Compound  Space group  System  Theory  Remark  ΔH_f [eV/atom]  experiment
In2Ga6P6AsSb  Cm  -  AM05  -  -0.27  -
Hf3Zr3Si2O16  F222  -  LAK  doubtful: it includes the strain energy of another functional's geometry  -3.63  -
BN  P-6m2  -  rSCAN  doubtful: it includes the strain energy of another functional's geometry  -1.39  BN (hexagonal, P63/mmc): formation enthalpy -253.9 kJ/mol, or -1.316 eV/atom (298 K)
Cu-In-Sn compound Cu4In3Sn  Pmm2  -  PET-OMat-S (machine-learned potential)  -  0.02  -
SnGeO4  Pc  -  MACE-MPA-0 (machine-learned potential)  -  -1.65  -
tantalum niobium tungsten oxide TaNbW2O8  Cmm2  -  DFT-PBE  doubtful: it includes the strain energy of another functional's geometry  -2.25  -
As2Se3  -  2D slab  PET-OMat-S+D3(BJ) (machine-learned potential)  -  0.04  -
Hf2Sn2S3Te5  Pm  -  r2SCAN+rVV10  doubtful: it includes the strain energy of another functional's geometry  -0.75  -
Mn-W-Co-Ni compound MnW3Co2Ni2  Fmm2  -  MACE-MPA-0 (machine-learned potential)  -  0.01  -
cubic Ag2O  Pn-3m  -  PBE+D3(BJ)  doubtful: it includes the strain energy of another functional's geometry  0.01  formation enthalpy -31 kJ/mol (298 K, Kubaschewski thermochemical tables)
W2Mo2SeS3Te4  -  2D slab  PET-OMat-S (machine-learned potential)  -  -0.44  -
lithium bismuth iodide LiBiI4  Imma  -  SevenNet-0 (machine-learned potential)  -  -0.88  -
potassium sodium niobium sulfide K2NaNb3S9  P3m1  -  PET-OMat-S+D3(BJ) (machine-learned potential)  -  -1.01  -
niobium vanadium tin oxide Nb2VSnO8  Imm2  -  LAK  doubtful: it includes the strain energy of another functional's geometry  -2.59  -
Cs4Si2AsP3  Cm  -  PBE+D3(BJ)  doubtful: it includes the strain energy of another functional's geometry  -0.48  -
hexagonal Pd2Ge  -  -  MACE-MPA-0 (machine-learned potential)  -  -0.54  -
SbTaSe4  Cm  2D slab, 1-layer-thick film  DFT (LDA)  doubtful: it includes the strain energy of another functional's geometry  -0.32  -
HfZr4Se10  R-3m  -  DFT-PBE  doubtful: it includes the strain energy of another functional's geometry  -1.05  -
lead cadmium telluride PbCdTe2  R-3m  -  PET-OMAD-S (machine-learned potential)  -  -0.32  -
Ba4F4ICl3  I4mm  -  DFT-PBEsol  -  -3.22  -
Ti4Al3Si4Ge  C2  -  PW91  -  -0.39  -
bismuth telluride Bi2Te3  R-3m  -  DFT (LDA)  -  -0.21  formation enthalpy -77.4 kJ/mol (298 K)
Mo3SeS5  Cm  2D slab, 1-layer-thick film  PBE+D3(BJ)  -  -0.87  -
AuP2I  Pmma  -  DFT-PBE  -  0.08  -